{"formula": "Cd7MgS8", "sg": "P3m1, trigonal", "case": "Hg_Cd defect (site 2 of 3), on 1 of 14 sublattice sites", "xc": "MACE-MPA-0 (machine-learned potential)", "ΔE_sub [eV]": 1.04}
{"formula": "La2H5 (110) surface", "sg": "I4_1/amd, tetragonal", "case": "9.7 Å thick film", "xc": "GGA-PBEsol", "film thickness t from the outermost nuclear positions [Å]": 7.977, "minimum interatomic distance [Å]": 2.234}
{"formula": "CdSnO3", "sg": "R3c", "case": "(11-20) surface, 8.3 Å film", "xc": "HSE06 hybrid DFT", "theoretical minimum direct energy gap [eV]": 2.223, "expt.": "bulk CdSnO3 (Pnma): optical gap = 3.0 eV (at an unstated temperature)"}
{"formula": "RuW2Ta2", "sg": "I4/mmm, tetragonal", "case": "Fe_Ru defect, on 1 of 5 sublattice sites", "xc": "HSE06 hybrid DFT", "ΔE_sub [eV]": 0.67}
{"formula": "CuInHf2O6", "sg": "R3", "case": "neutral In-on-Hf antisite (site 1 of 2), 40-atom cell", "xc": "RS-DDH", "theoretical largest gap near E_F [eV]": 2.111, "theoretical energy of the lowest unoccupied state relative to the highest occupied state [eV]": 0.544, "largest on-site spin moment [μ_B]": 0.284}
{"formula": "Hf2Mo2C3Si", "sg": "P3m1", "xc": "PET-OMat-S (machine-learned potential)", "heat of formation [eV atom⁻¹]": -0.51}
{"formula": "antifluorite magnesium silicide", "case": "Nb_Mg defect, 2.5% Nb doping", "xc": "r2SCAN+rVV10", "remark": "doubtful: the moment doesn't fit the electron count, so bands are partly filled on this k-mesh", "total magnetic moment per cell [μ_B]": 2.039, "largest on-site spin moment [μ_B]": 1.212}
{"formula": "Ba4PtPdBr2", "sg": "P2/m", "case": "neutral Br interstitial, 32-atom cell", "xc": "r2SCAN+SOC", "density of states within about 0.4 eV of the Fermi energy [states/eV per atom]": 0.495}
{"formula": "Al4InP4As", "sg": "Imm2, orthorhombic", "xc": "MACE-MPA-0 (machine-learned potential)", "polycrystalline shear modulus in the Voigt-Reuss-Hill approximation [GPa]": 39.26, "polycrystalline Young's modulus (Hill) [GPa]": 102.4, "Poisson's ratio from the Hill-averaged bulk and shear moduli": 0.304, "Vickers hardness predicted by an empirical model [GPa]": 5.928, "polycrystalline longitudinal sound velocity [km s⁻¹]": 6.656, "v_t (polycrystal) [km s⁻¹]": 3.531}
{"formula": "Mo2W4C3 (010) surface", "sg": "Cm, monoclinic", "case": "13.5 Å thick film", "xc": "GGA-PBEsol", "E_surf [J m⁻²]": 3.49}
{"formula": "Ni3PdCaB", "sg": "P6/mmm, hexagonal", "case": "C_B defect, on 1 of 6 sublattice sites", "xc": "r2SCAN+rVV10+SOC", "density of states within about 0.4 eV of the Fermi energy [states/eV per atom]": 0.510}
{"formula": "TiHf2Mg3N6 (100) surface", "sg": "C2/m, monoclinic", "case": "13.2 Å thick film", "xc": "TASK", "theoretical band-gap energy [eV]": 1.68}
{"formula": "MoW2Nb (010) surface", "sg": "Immm, orthorhombic", "case": "9.0 Å thick film", "xc": "HSE06 hybrid DFT", "density of states within about 0.2 eV of the Fermi energy [states/eV per atom]": 0.534}
{"formula": "B4P2AsSb", "sg": "Cm, monoclinic", "case": "S_As defect, on 1 of 4 sublattice sites", "xc": "r2SCAN meta-GGA", "a [Å]": 11.17, "unit cell dimension b [Å]": 3.346, "lattice parameter c [Å]": 5.922, "⟨d⟩ from the doped site to its 4 NNs [Å]": 2.145, "lattice volume change on a per-atom basis [%]": -0.165}
{"formula": "Sc4WRu5", "sg": "P4/mmm", "case": "(110) surface, 8.9 Å film", "xc": "r2SCAN meta-GGA", "density of states within about 0.2 eV of the Fermi energy [states/eV per atom]": 0.708}
{"formula": "CdCl2-type cobalt chloride", "case": "sheet, 2-layer stack", "xc": "HSE06 hybrid DFT", "E_vac − E_VBM [eV]": 8.13}
{"formula": "Al6VTa", "sg": "P4/mmm, tetragonal", "case": "Ti_Ta defect, on 1 of 4 sublattice sites", "xc": "r2SCAN meta-GGA", "a [Å]": 3.789, "lattice parameter c [Å]": 8.380, "⟨d⟩ from the doped site to its 12 NNs [Å]": 2.791, "lattice volume change on a per-atom basis [%]": -0.037}
{"formula": "SnCaSr", "sg": "P31m, trigonal", "case": "V_Sn^{0} defect (next to 6 Ca and 3 Sr), 27 atoms per supercell, pure elements as reference", "xc": "TM", "remark": "doubtful: it includes the strain energy of another functional's geometry", "E_form [eV]": 3.35}
{"formula": "Cu2PtRh", "sg": "Cm, monoclinic", "xc": "GGA-PBEsol", "density of states within about 0.4 eV of the Fermi energy [states/eV per atom]": 0.974}
{"formula": "In3Al3P5Sb", "sg": "Pm", "case": "Mg substituting for In (next to 3 P and 1 Sb), 1 in 6", "xc": "GGA-PBEsol", "ΔE_sub [eV]": -0.29}
{"formula": "PdVTe4", "sg": "Cm, monoclinic", "case": "sheet, 2-layer stack", "xc": "GGA-PBEsol", "remark": "doubtful", "electron work function [eV]": 4.58}
{"formula": "C14 YOs2", "sg": "P63/mmc", "case": "Ca substituting for Y, 25% Ca", "xc": "DFT-LDA", "density of states within about 0.4 eV of the Fermi energy [states/eV per atom]": 0.945}
{"formula": "HgCd2MgSe4", "sg": "Pmm2, orthorhombic", "case": "Cl_Se defect (next to 2 Cd and 2 Hg), on 1 of 16 sublattice sites", "xc": "r2SCAN meta-GGA", "a [Å]": 4.338, "unit cell dimension b [Å]": 8.623, "lattice parameter c [Å]": 6.154, "⟨d⟩ from the doped site to its 4 NNs [Å]": 2.901, "lattice volume change on a per-atom basis [%]": 1.448}
{"formula": "Ca2Ru3O10", "sg": "C2/m", "xc": "r2SCAN meta-GGA", "density of states within about 0.4 eV of the Fermi energy [states/eV per atom]": 0.566}